Crystal & Symmetry & System & observed & Functional & Calculated band gap E$_{g}$ [eV] \\
\hline
MgBiS2Br & C2/m & (100) surface, 6.3 Å film & - & HSE06 & 2.10 \\
tetragonal CeRuSi$_{3}$ (100) & I4mm & t$_{film}$ = 8.3 Å & bulk CeRuSi3 (I4mm): band gap 0 eV (a metal, no gap) & HSE06 & 0.00 \\
monoclinic Mg$_{5}$Ag$_{6}$Pb & C2/m & - & - & HSE06 & 0.00 \\
tetragonal NbAu$_{2}$ & I4/mmm & - & - & PBEsol & 0.00 \\
Zr3Ir2RhGa3 & P-62m & (10-10) surface, 6.2 Å film & - & HISS & 0.00 \\
SrMgAg$_{5}$ & - & thin (100)-oriented layer, thickness ≈ 7 Å, Cu substituted for the outermost Ag & - & HSE06 & 0.00 \\
rhombohedral lithium hexachlorohafnate (Li$_{2}$HfCl$_{6}$) & R-3 & isolated sheet, 2-layer-thick film & - & HSE06+D3 & 5.69 \\
hexagonal Ti$_{4}$InSbN$_{2}$ (11-20) & P-6m2 & t$_{film}$ = 6.3 Å & - & HSE06 & 0.00 \\
tetragonal LaAg$_{3}$Al & I4mm & - & - & HSEsol & 0.00 \\
Sc$_{2}$RuIr & - & thin (110)-oriented layer, thickness ≈ 9 Å, Pt substituted for the outermost Ir & - & HSE06 & 0.00 \\
monoclinic Ba$_{3}$NiRu$_{2}$Ir$_{3}$Sb$_{4}$As$_{2}$ & C2 & - & - & r2SCAN+rVV10 & 0.00 \\
orthorhombic Ge$_{3}$O$_{4}$ (010) & Pbam & t$_{film}$ = 16.7 Å & - & HSE06 & 2.59 \\